Task: estimate the HSE result for ZrTa7 in P4/mmm (remark: without LO-TO splitting).
Answer: highest phonon wavenumber at q = 0 (without LO–TO splitting) 189 1/cm

Task: estimate the PET-OMat-S (machine-learned potential) result for Al3Ru2 in P-3m1 (on the lattice of Al3Ni2) (remark: without LO-TO splitting).
Answer: highest phonon wavenumber at q = 0 (without LO–TO splitting) 454 1/cm

In the lab, unstrained AgGaO2 (3-layer polytype, R-3m) shows a highest zone-centre phonon of 674 cm⁻¹ (powder, Raman).
Q: What does PET-OMAD-S+D3(BJ) (machine-learned potential) give for α-AgGaO2 in R-3m (+1.5% shear strain between [11-20] and [0001]) (remark: without LO-TO splitting)?
A: The highest phonon wavenumber at q = 0 (without LO–TO splitting) is 659 1/cm.

Task: estimate the GGA-PBEsol result for Pd2Ag2Al in I4/mmm ([100]–[001] shear strain: +3%) (remark: without LO-TO splitting).
Answer: highest phonon wavenumber at q = 0 (without LO–TO splitting) 339 1/cm

Q: What does HSE give for Sr2Mn2OTe2F2 in I4/mmm ([110] axis strained uniaxially by -1.5%) (remark: without LO-TO splitting)?
A: The highest phonon wavenumber at q = 0 (without LO–TO splitting) is 378 1/cm.

In the lab, unstrained MgWO4 (P2/c) shows a highest zone-centre phonon of 917 cm⁻¹ (Raman spectroscopy).
Q: What does r²SCAN give for wolframite-type MgWO4 in P2/c (-1% (001) biaxial strain) (remark: without LO-TO splitting)?
A: The highest phonon wavenumber at q = 0 (without LO–TO splitting) is 930 1/cm.

Q: What does GGA-PBEsol give for Mn3HgSe2Te2 in P3m1 (remark: not the ground state; without LO-TO splitting)?
A: The highest phonon wavenumber at q = 0 (without LO–TO splitting) is 220 1/cm.

Q: What does GGA-PBEsol give for Lu4SnC2Sb in P-6m2 (remark: without LO-TO splitting)?
A: The highest phonon wavenumber at q = 0 (without LO–TO splitting) is 506 1/cm.